Simulation summary

CdMg2As2 [Fdd2] was studied in r²SCAN+rVV10, where its modulus of rigidity equals 29 GPa and its modulus of elasticity in tension equals 74 GPa. Sn2CaP2 [R-3m] (temperature: 300) was studied in Boltzmann equation in PET-MAD, on a structure that the potential relaxed and DFT didn't, where its average lattice thermal conductivity at 300 K from the Boltzmann transport equation with a machine-learned potential equals 5.40 W/m-K, its MLIP-BTE lattice thermal conductivity κL in the best-conducting direction at 300 K equals 6.77 W/m-K, its κL along the lowest-κ direction at 300 K (MLIP, BTE) equals 2.67 W/m-K, its max/min LTC anisotropy at 300 K (MLIP-BTE) equals 2.54, its isotropic average of κl at 300 K in the absence of isotopic disorder (MLFF-based Boltzmann transport calculation) equals 5.75 W/m-K and its average phonon linewidth-to-frequency ratio at 300 K from the Boltzmann transport equation with a machine-learned interatomic potential equals 1.10 %. Within isotropic Eliashberg theory in r²SCAN, MgCoB4 [Cmmm] (spin-orbit: if heavy) is found to have a Tc from the isotropic Eliashberg equations using r2SCAN with any SOC correction applied of 0.0 K. Within isotropic Eliashberg theory in PBEsol, Be2NbC2 [P63/mmc] is found to have an isotropic Eliashberg Tc of 13.1 K. zinc-blende ZnSe [F-43m] was studied in r²SCAN+rVV10, where its modulus of rigidity equals 30 GPa and its modulus of elasticity in tension equals 78 GPa. Experimentally, ZnSe (F-43m) has a shear modulus of 29.1 GPa and a Young's modulus of 67.2 GPa (polycrystal, 298 K, chemical vapour deposited). Within r²SCAN+rVV10, the (11-26) facet of Sc14LiNa6As7S14 [R-3] is found to have a specific surface energy of 0.84 J m⁻². ilmenite NiTiO3 [R-3] was studied in r²SCAN+U (remark: without scattering by spins), where its a-axis lattice thermal conductivity κ_lat at 300 K (r2SCAN+U, phonon BTE) equals 12.01 W/m-K, its r2SCAN+U phonon thermal conductivity in the b direction at 300 K from the Boltzmann transport equation equals 12.01 W/m-K, its κL along c at 300 K (r2SCAN+U, phonon BTE) equals 12.59 W/m-K, its largest eigenvalue of κ_lat (r2SCAN+U, phonon BTE, T = 300 K) equals 12.59 W/m-K and its average lattice thermal conductivity of the isotopically pure crystal at 300 K (BTE, r2SCAN+U) equals 12.32 W/m-K. Within optB86b-vdW, BiAgO2 [Aem2] is found to have an average volume per atom of 16.6 Å³/atom. Within r²SCAN, Fe15V4Ti5Si8 [F-43m] is found to have a density of 6.87 g/cm³, an energy relative to competing phases of 92 meV per atom, a cohesion energy of 5.05 eV per atom and a DOS at the Fermi level of 0.29 per eV per atom. Ga3LiN3H [P3m1] (temperature: 300) was studied in r²SCAN, where its phonon thermal conductivity along the c axis at 300 K from r2SCAN Boltzmann transport calculations equals 4.29 W/m-K. Within r²SCAN, the (320) facet of AlZnON [Pna21] is found to have a specific surface energy of 1.52 J m⁻². selenium(IV) oxide [P41212] was studied in DD-r²SCANH with spin-orbit coupling, where its minimum direct energy gap less the fundamental gap with the dielectric-dependent hybrid DD-r²SCANH equals 0.00 eV. Within HSE06, LiPN2 [I-42d] is found to have a formation energy of -0.89 eV per atom. Within r²SCAN, GaMgF3 [R3m] is found to have a density of 3.91 g/cm³ and a cohesion energy of 4.31 eV per atom. CaSiTeO6 [P312] (temperature: 300) was studied in r²SCAN, where its r2SCAN Boltzmann-transport lattice thermal conductivity κl along the best-conducting direction at 300 K equals 17.17 W/m-K, its mean κ_lat at 300 K with no phonon–isotope scattering (r2SCAN phonon BTE) equals 13.78 W/m-K, its 4ph scattering rate Γ_4ph normalised by the total rate for heat-carrying modes at 300 K (BTE with r2SCAN force constants) equals 2.8 %, its phonon mean free path at 50% cumulative lattice thermal conductivity at 300 K (BTE, r2SCAN) equals 46.2 nm, its BTE-calculated LTC along the a axis at 300 K using r2SCAN equals 17.17 W/m-K and its lattice thermal conductivity along the b axis at 300 K (BTE, r2SCAN) equals 17.17 W/m-K. Al6Ge5 [R-3c] was studied in r²SCAN, where its net magnetic moment μ equals 0.00 Bohr magnetons per atom. Sb2SeS2 [Pnma] (carriers: electrons) was studied in HSE06, where its HSE06 electron effective mass along the lightest direction equals 0.20 m_e, its me* (HSE06, heaviest direction) equals 1.55 m_e, its assured conduction-band density of states effective mass at the HSE06 level equals 0.94 m_e, its HSE06 conduction-band complexity factor equals 3, its assured electron Fermi-surface complexity factor Nv*K* at the HSE06 level equals 3 and its minimum vertical separation between the two lowest conduction bands near the CBM (HSE06) equals 0.00 eV. Within r²SCAN, WBeN2 [R3m] is found to have an average volume per atom of 8.9 Å³/atom. Within r²SCAN, Rh2CaO4 [Pnma] is found to have a bulk modulus B0 of 203 GPa. CrFeO3 [Pna21] was studied in r²SCAN+U, where its modulus of rigidity equals 66 GPa and its modulus of elasticity in tension equals 177 GPa. BePa2B10 [P4/mmm] was studied in r²SCAN, where its net magnetic moment μ equals 0.00 Bohr magnetons per atom. Within r²SCAN, Ti4SiN3 [P-3m1] is found to have a formation energy of -1.60 eV per atom. Within r²SCAN, Re2Mo3C4 [R3m] is found to have a bulk modulus B0 of 377 GPa. NbKSe2 [P63/mmc] was studied in HSE06, where its calculated VBM–CBM gap equals 1.13 eV.